Simulation summary

CsCl-type CoFe by r²SCAN -> volume per atom 11.4 A^3/atom [measured: volume 11.66 Å³/atom (diffraction)]
In5Ga3P8 (space group C2/m) by SevenNet-0 (machine-learned potential) -> volume per atom 19.5 A^3/atom
SmOH (space group R-3m, no. 166) by SevenNet-l3i5 (machine-learned potential) -> volume per atom 13.9 A^3/atom
Mg8Pd2Ag4SnSi (space group C2/m, no. 12), at p = 9 GPa by GGA-PBEsol -> volume per atom 16.0 A^3/atom
InB3P3As (space group Cm, no. 8), at p = 6 GPa by GGA-PBEsol -> volume per atom 14.4 A^3/atom
chalcopyrite zinc germanium arsenide (space group I-42d, no. 122), at p = 0.5 GPa by B1WC -> volume per atom 22.0 A^3/atom [measured: ZnGeAs2 (I-42d) at ambient pressure: volume 22.40 Å³/atom (diffraction)]
C8H7BrO2 (space group P-1, no. 2) by HSE06+D3 -> volume per atom 10.8 A^3/atom [measured: volume 10.70 Å³/atom (173 K, diffraction)]
AlB2 (aluminum diboride) (space group P6/mmm, no. 191) by DFT-LDA -> volume per atom 8.3 A^3/atom